Computed values

PBEsol gives a (110) slab of indium phosphide (InP) (8.4 Å slab) a CBM depth below vacuum of 4.06 eV. In the lab, it shows an electron affinity of 4.4 eV ((110) face, derived from the photoelectric threshold).
revPBE gives orthorhombic YInSc4AlN7 in Imm2, #44 (remark: doubtful: it includes the strain energy of another functional's geometry) a mixing energy relative to Y2Sc4AlN7 and In2Sc4AlN7 in the Imm2 structure of 6.100 meV per atom.
MEAM (force field) predicts that MnFeNi in P3m1 has a bulk modulus K of 164 GPa.
PBE gives a neutral missing Zr atom (VZr) in tetragonal barium zirconate (BaZrO3) in I4/mcm, #140 (relative to the pure elements, supercell of 30 atoms) a formation energy E_f of 16.10 eV.
r²SCAN+rVV10 gives a (001) film of Pt2GeSi (about 7 Å thick (on the ordered crystal's own axes), with Pb for the outermost Ge) a work function Φ of 4.44 eV.
PBE0@PBE gives the (11-20) surface of wurtzite AlAs in P63mc (8.0 Å film) an ionisation energy of 6.28 eV. Experimentally, AlAs (F-43m) has an ionisation energy of 6 eV.
PBEsol+D3 gives the (10-10) surface of wurtzite InSb in P63mc (15.9 Å film) (remark: doubtful: it includes the strain energy of another functional's geometry) a γ_surf of 0.52 J m-2.
PBE gives a Zn substitutional on Ga (ZnGa) (site 3 of 3) in trigonal ordered In0.5Ga0.5N in P3m1, #156 (1 out of 9) (remark: doubtful) a net magnetic moment of the simulation cell (spin only) of 0.195 μ_B and a highest spin moment of any atom of 0.016 μ_B.
PW91 predicts that a (0001)-cut slab of silicon nitride (Si3N4) (≈7-Å-thick layer) has a calculated direct gap Eg,dir of 1.867 eV.
PBE gives trigonal W2MoCrN4 in P3m1, #156 (remark: doubtful) a near-Fermi-level density of states (DOS, window half-width ≈ 0.4 eV) of 0.505 states/eV per atom.
PBE+D3(BJ) predicts that a free-standing 2D crystal of rhombohedral MoSeTe in R3m, #160 (4 layers thick) has an average distance from each atom to its closest neighbor of 2.598 Å, a z_max − z_min of the atomic positions of 23.33 Å and a mean layer spacing of 6.612 Å.
PBEsol gives neutral interstitial O (O_i) in tetragonal cesium superoxide (CsO2) in I4/mmm, #139 (24-atom supercell at -2% (001) epitaxial strain) a near-Fermi-level density of states (DOS, window half-width ≈ 0.4 eV) of 1.165 states/eV per atom.
PBEsol gives a neutral missing Si atom (VSi) (next to 2 Si, 3 Ti and 4 Zr) in orthorhombic ordered Zr0.5Ti0.5Si in Pmn2_1, #31 (32 atoms/cell) an average nearest-neighbor outward relaxation at the defect site of -0.020 Å and a largest atomic shift in the host crystal of 0.105 Å.
r2SCAN gives a (001) slab of monoclinic Ru2Rh in C2/m, #12 (18.4 Å slab) a work function Φ of 4.92 eV.
LDA gives a neutral Zn vacancy (site 3 of 6) in Zn6SSe5 in P3m1 (48-atom cell) a highest spin moment of any atom of 0.003 μ_B.
PBE predicts that trigonal hafnium ditelluride (HfTe2) in P-3m1, #164 has a near-Fermi-level density of states (DOS, window half-width ≈ 0.4 eV) of 0.266 states/eV per atom.